Benchmark for B1 YP

Density. Calculations give 4.34 g/cm³ with r2SCAN meta-GGA, 4.372 g/cm³ with DFT (PBE) and 4.38 g/cm³ with r²SCAN+rVV10. In the lab it is 4.32 g/cm³ (X-ray) and 4.388 g/cm³ (X-ray).

Cohesive energy. Calculations give 5.83 eV/atom with r²SCAN+rVV10, 5.5 eV/atom with DFT (PBE) and 5.62 eV/atom with r2SCAN meta-GGA. In the lab it is 1051 kJ/mol, or 5.446 eV per atom (heats of formation).

Lattice constant a. Calculations give 5.681 Å with r2SCAN meta-GGA and 5.669 Å with DFT (PBE). Measurements give 5.661 Å (NaCl type) and 5.652 Å (diffraction).

Band gap. Calculations give 0.00 eV with TPSS, 0.00 eV with SCAN, 0.00 eV with revPBE, 0.00 eV with LAK, 0.00 eV with BLYP, 0.00 eV with HSE06 hybrid DFT, 0.00 eV with WC, 0.00 eV with DFT (PBEsol), 0.00 eV with DFT-LDA, 0.00 eV with r2SCAN meta-GGA, 0.00 eV with BEEF-vdW, 0.00 eV with vdW-DF3-opt1, 0.00 eV with PBE+SOC and 0.00 eV with DFT (PBE). In the lab it is 1.0 eV.

Formation energy. Calculations give -1.885 eV/atom with r²SCAN+rVV10, -1.688 eV/atom with DFT (PBEsol), -1.813 eV/atom with LAK, -1.873 eV/atom with r2SCAN meta-GGA, -1.671 eV/atom with DFT (PBE), -1.687 eV/atom with PET-OMAD-S (machine-learned potential) and -1.727 eV/atom with DFT-LDA. In the lab it is -73.7 kcal/mol, or -1.6 eV/atom (formation enthalpy, NaCl type).

Volume. Calculations give 21.99 Å³/atom with AM05, 22.19 Å³/atom with vdW-DF3-opt1, 21.98 Å³/atom with PET-OMAD-S (machine-learned potential), 22.78 Å³/atom with MS2, 22.93 Å³/atom with r2SCAN meta-GGA, 22.9 Å³/atom with SevenNet-0 (machine-learned potential), 21.44 Å³/atom with DFT-LDA, 22 Å³/atom with WC, 22.77 Å³/atom with DFT (PBE), 22.69 Å³/atom with HSE06 hybrid DFT, 23.01 Å³/atom with PET-MAD-S 1.6 (machine-learned potential), 22.82 Å³/atom with BEEF-vdW, 23.86 Å³/atom with BLYP and 21.97 Å³/atom with DFT (PBEsol). In the lab it is 22.57 Å³/atom (diffraction) and 22.69 Å³/atom (diffraction).